AuIn3Sr2 (Cm, No. 8) / PET-OMat-S (machine-learned potential) / bulk modulus B 39 GPa
YCuP (I41md), (110) surface, 5.5 Å film / mTASK / electron affinity χ 2.40 eV
AlInZr2 (P4/mmm, No. 123), Zn substitutional on Al, 1 in 8 / hybrid DFT (HSE06) / electronic density of states near the Fermi level (within about 0.4 eV) 0.528 states/eV per atom
ScSiY (I4/mmm, No. 139) / DFT (r2SCAN) / volume 22.9 Å3/atom
FeSiY (100) surface (P4/nmm, No. 129), 8.0 Å film / BEEF-vdW / magnetization M 0.21 μB per atom
Cs2TlRuF6 (Fm-3m), (110) surface, 6.5 Å film / hybrid DFT (HSE06) / calculated bandgap energy 2.75 eV
Se7Ta2TeW2 (Pm, No. 6) / MS0 (remark: doubtful: it includes the strain energy of another functional's geometry) / formation enthalpy -0.56 eV atom⁻¹
RbMnP (P4/nmm) / PBEsol+DMFT / maximum long-time d-shell magnetic moment in the paramagnetic phase 2.246 Bohr magnetons / largest instantaneous d-shell moment m_inst 2.813 Bohr magnetons
O3Sn2 (C2/m, No. 12), free-standing 2D crystal, 2 layers / r2SCAN+D3(BJ)-ATM / mh* (harmonic average over directions) 1.257 m₀
Hf2Ta2NbC5 (I4/mmm) / hybrid DFT (HSE06) / calculated bandgap energy 0.00 eV
As3Ba2PSb2 (P1, No. 1) / hybrid DFT (HSE06) (remark: doubtful: it includes the strain energy of another functional's geometry) / formation enthalpy -0.71 eV atom⁻¹
Ag2BaBi2 (100) surface (P4/nmm, No. 129), 7.4 Å film / DFT (PBEsol) / vacuum work function 3.96 eV
Ga2HfNb2 (100) surface (P4/mbm, No. 127), 17.5 Å film / HISS / calculated bandgap energy 0.00 eV
AgGaGeSe4 (I-4, No. 82), Ni substitutional on Ga, 1 in 5 / DFT (PBEsol) (remark: doubtful) / calculated largest energy gap near the Fermi level 0.435 eV; vs experiment: undoped Ag0.5Ga0.5Ge0.5Se2 (alloy, I-42d): band gap = 1.86 eV
AlCu7 (R-3m, No. 166) / PET-OMat-S (machine-learned potential) / formation enthalpy -0.01 eV atom⁻¹
Zr2MoGe6 (C222), (001) surface, 13.7 Å film / DFT (PBEsol) / calculated bandgap energy 0.00 eV
Cd4Hg3S6Se (R3m, No. 160) / hybrid DFT (HSE06) / calculated largest energy gap near the Fermi level 0.681 eV / calculated energy gap between occupied and unoccupied states 0.681 eV
C2V3 (010) surface (Cmcm, No. 63), 18.6 Å film / PET-OMat-S (machine-learned potential) / specific surface energy 3.50 J/m2
Pd7Pt2 (P-62m, No. 189) / DFT (r2SCAN) / cell length a 7.652 Å / c-axis lattice parameter 2.695 Å / ρ_calc 13.79 g/cm^3 / ⟨dNN⟩ 2.670 Å / min. internuclear distance 2.650 Å
MgPd5Ga (P4/mmm), neutral Pd vacancy (11-fold site), 28-atom cell, from the pure elements / DFT-LDA (remark: doubtful: it includes the strain energy of another functional's geometry) / formation energy E_f 1.40 eV
BiNa3Sb2Sr3, (10-10) slab, about 14 Å thick (on the ordered crystal's own axes), with Ca for the outermost Sr / HISS / electron affinity χ 2.37 eV
C3Mo5W (Cm, No. 8), neutral Mo vacancy defect (site 4 of 5), 36-atom cell, from the pure elements / DFT (PBEsol) / formation energy E_f 2.80 eV
MnSbTe, neutral Sb vacancy defect in a sheet, 36-atom cell / hybrid DFT (HSE06) / electronic density of states near the Fermi level (within about 0.4 eV) 0.345 states/eV per atom / DOS spin polarization near EF 31.30 % / total magnetic moment per cell 37.83 Bohr magnetons / largest local spin magnetic moment μ_spin 3.925 Bohr magnetons
rock-salt ScSe (Fm-3m, No. 225), Lu substitutional on Sc, 1 in 16 / r2SCAN-L / electronic density of states near the Fermi level (within about 0.4 eV) 0.666 states/eV per atom
BeTe2Zn (010) surface (Cm, No. 8), 8.2 Å film / PBEsol+D3(BJ) / electron affinity χ 2.98 eV
InRuZr, (010) slab, about 12 Å thick ({001} on the underlying tetragonal axes), with Ga for the outermost In / DFT (r2SCAN) / vacuum work function 3.26 eV
VNi2Ga (Fm-3m) / DFT-LDA / electronic density of states near the Fermi level (within about 0.4 eV) 1.068 states/eV per atom
LaPdGaAl2 (Imm2), (100) surface, 8.6 Å film / DFT-LDA (remark: doubtful: it includes the strain energy of another functional's geometry) / specific surface energy 1.42 J/m2
Cu2OTi3 (001) surface (P4_132, No. 213), 5.0 Å film / r2SCAN+rVV10 / electronic density of states near the Fermi level (within about 0.2 eV) 0.911 states/eV per atom
BaO6Br2 (C2/c), (010) surface, 8.1 Å film / DFT (PBEsol) / specific surface energy 0.30 J/m2
C3Hf2NTi2 (R-3m, No. 166), neutral Ti vacancy defect, 32-atom cell / DFT (PBEsol) / electronic density of states near the Fermi level (within about 0.4 eV) 0.227 states/eV per atom
CaIn2LaRh4 (11-20) surface (P-6m2, No. 187), 11.3 Å film / hybrid DFT (HSE06) (remark: doubtful: it includes the strain energy of another functional's geometry) / specific surface energy 1.13 J/m2